Computed values

LiO8 (space group C2) by OFR2 -> electronic density of states near the Fermi level (within about 0.2 eV) 0.296 states/eV per atom
Zr4ZnInN2 (space group P-6m2), on the lattice of Ti4ZnInN2 by LDA -> electronic density of states near the Fermi level (within about 0.2 eV) 0.428 states/eV per atom
Mo2AlRh intermetallic (space group Cmmm) by SCAN (remark: doubtful) -> electronic density of states near the Fermi level (within about 0.2 eV) 0.630 states/eV per atom, average v_F 4.803 10⁵ m/s
iridium silver telluride (IrAgTe4) (space group P2/m), at p = 1 GPa by HSE06 -> electronic density of states near the Fermi level (within about 0.2 eV) 0.204 states/eV per atom
bct indium metal, uniaxially strained by +2% along [001] by PBEsol+D3(BJ) -> electronic density of states near the Fermi level (within about 0.2 eV) 0.408 states/eV per atom, average v_F 16.09 10⁵ m/s, Drude ħω_p (rms average over x, y and z) 10.89 eV, unscreened plasma energy in the basal plane 10.73 eV, ω_p ∥ c 11.22 eV, ⟨ρλ⟩ (orientational average) 7.055 10⁻¹⁶ Ω m²; vs experimental value: unstrained In (I4/mmm): plasma energy 10.9 eV (unrestricted Drude plus two-Lorentz fit)
VB2 (space group R-3m), +0.8% uniaxial strain along [0001] by rSCAN -> electronic density of states near the Fermi level (within about 0.2 eV) 0.192 states/eV per atom
Zr4RhCu intermetallic (space group Cmmm), constrained to the Ti4RhCu lattice by r²SCAN -> electronic density of states near the Fermi level (within about 0.2 eV) 0.392 states/eV per atom
IrRu3 intermetallic (space group Cmmm) by HSE06 -> electronic density of states near the Fermi level (within about 0.2 eV) 0.668 states/eV per atom, average v_F 8.278 10⁵ m/s